PBE run on AlN (space group P63/mmc) (remark: doubtful: it includes the strain energy of another functional's geometry) finished: energy relative to the rock-salt phase = 159.4 meV atom⁻¹
PET-MAD-S 1.6 (machine-learned potential) run on beta-Zr (space group Im-3m) finished: mean atomic volume = 23 Å³ per atom [experiment: volume = 23.72 Å³/atom (diffraction)]
SevenNet-l3i5+D3(BJ) (machine-learned potential) run on Li2NbOF5 (space group P3_1, trigonal) finished: mean atomic volume = 11 Å³ per atom
PBEsol run on VNbCP (space group P-6m2, hexagonal), -2.4% biaxial strain in the (10-10) plane, other dimensions held finished: ⟨d_NN⟩ = 2.168 Å, shortest C nearest-neighbour distance = 2.038 Å, longest C bond length in the first coordination shell = 2.183 Å
RPBE run on orthorhombic perovskite SrHfO3 (space group Pnma, orthorhombic) finished: electron band mass = 0.60 m_e
r²SCAN run on HfWO5 (space group Pm, monoclinic), +2.4% shear strain between [010] and [001] finished: harmonic mean of the directional hole effective masses = 2.215 m_e, energy relative to the unstrained structure = 0.877 meV atom⁻¹, shear stress component = 1.139 GPa
PBEsol run on SiSn (space group Fm-3m) finished: longitudinal sound velocity v_l (polycrystalline) = 4.355 km/s, transverse sound velocity v_t of the polycrystalline aggregate = 2.058 km/s, Debye temperature (elastic) = 247.1 K
MACE-MPA-0 (machine-learned potential) run on Ti2CoNiSi2 (space group Amm2, orthorhombic), +3% biaxial strain in the (010) plane, other dimensions held finished: energy relative to the unstrained structure = 27.56 meV atom⁻¹, average in-plane stress (tensile positive) = 10.49 GPa
SevenNet-0 (machine-learned potential) run on Al5P4As (space group I-4m2) finished: bulk modulus K = 84 GPa
AM05 run on AlB2-type TiB2 (space group P6/mmm, hexagonal), +3.38% shear strain between [0001] and [1-100] finished: D(E) averaged from about 0.2 eV below to about 0.2 eV above E_F = 0.129 states/eV per atom
GFN1-xTB (tight binding) run on Sn2Ge3Si3 (space group Pm, monoclinic), -1.2% biaxial strain in the (001) plane finished: energy relative to the unstrained structure = 2.716 meV atom⁻¹, average in-plane stress (tensile positive) = -1.466 GPa
PBEsol run on CoFe (space group Imma, orthorhombic), +1.6% biaxial strain in the (001) plane finished: D(E) averaged from about 0.2 eV below to about 0.2 eV above E_F = 0.726 states/eV per atom, average Fermi velocity = 3.688 10⁵ m/s, spin polarization P close to the Fermi level = -59.52 %, largest local spin magnetic moment μ_spin = 2.620 μ_B, energy relative to the unstrained structure = 7.133 meV atom⁻¹, average in-plane stress (tensile positive) = 6.448 GPa [experiment: unstrained CoFe (Pm-3m): ordered moment = 2.9 μB (for Fe)]